ScInN2 [C2/m], +3% biaxial strain in the (001) plane
functional: GGA-PBEsol
unit-cell parameter a: 17.23 angstrom
length of lattice vector b: 3.328 angstrom
c-axis lattice parameter: 5.512 angstrom
crystal density: 6.312 g/cc
mean nearest-neighbour (NN) spacing: 2.238 angstrom
minimum distance from In to its nearest neighbors: 2.239 angstrom

Pb2SSe [R-3m]
functional: GGA-PBEsol
unit-cell parameter a: 4.244 angstrom
c-axis lattice parameter: 20.79 angstrom
crystal density: 8.071 g/cc
mean nearest-neighbour (NN) spacing: 2.982 angstrom

GeSn2C2 [Imm2], at 1 GPa
functional: rev-vdW-DF2
unit-cell parameter a: 2.976 angstrom
length of lattice vector b: 2.995 angstrom
c-axis lattice parameter: 38.77 angstrom
crystal density: 6.422 g/cc
mean nearest-neighbour (NN) spacing: 2.126 angstrom
minimum distance from C to its nearest neighbors: 1.694 angstrom

BiNbO4 [Pmn21]
functional: GGA-PBE
unit-cell parameter a: 3.972 angstrom
length of lattice vector b: 5.878 angstrom
c-axis lattice parameter: 9.230 angstrom
crystal density: 5.639 g/cc
mean nearest-neighbour (NN) spacing: 1.950 angstrom
observed: BiNbO4 (phase not stated): density 7.297 g/cm³ (from XRD lattice parameters)

BaPt2S3 [P41212], -0.8% biaxial strain in the (001) plane
functional: GGA-PBE
unit-cell parameter a: 6.812 angstrom
c-axis lattice parameter: 12.48 angstrom
crystal density: 7.151 g/cc
mean nearest-neighbour (NN) spacing: 2.472 angstrom
minimum distance from Pt to its nearest neighbors: 2.308 angstrom
distance from platinum to the furthest atom in its first coordination sphere: 2.351 angstrom
observed: unstrained BaPt2S3 (P41212): a = 6.765, c = 12.349 Å (diffraction)

GeSi5N8 [Pm], (001) biaxial strain, ε = -2%
functional: r²SCAN
unit-cell parameter a: 7.509 angstrom
length of lattice vector b: 2.876 angstrom
c-axis lattice parameter: 7.732 angstrom
crystal density: 3.697 g/cc
mean nearest-neighbour (NN) spacing: 1.724 angstrom
minimum distance from N to its nearest neighbors: 1.708 angstrom

CdZn7S6Te2 [P3m1], +0.5% biaxial strain in the (11-20) plane
functional: GGA-PBEsol
unit-cell parameter a: 3.965 angstrom
c-axis lattice parameter: 26.10 angstrom
crystal density: 4.777 g/cc
mean nearest-neighbour (NN) spacing: 2.372 angstrom
minimum distance from Zn to its nearest neighbors: 2.306 angstrom
distance from zinc to the furthest atom in its first coordination sphere: 2.627 angstrom

lanthanum cobalt germanide LaCo2Ge2 [I4/mmm], P = 8 GPa
functional: LDA
unit-cell parameter a: 3.903 angstrom
c-axis lattice parameter: 10.01 angstrom
crystal density: 8.758 g/cc
mean nearest-neighbour (NN) spacing: 2.434 angstrom
avg. NN distance at the Co site (4 neighbors): 2.276 angstrom
observed: LaCo2Ge2 (I4/mmm) at ambient pressure: a = 4.11, c = 10.26 Å (powder X-ray diffraction)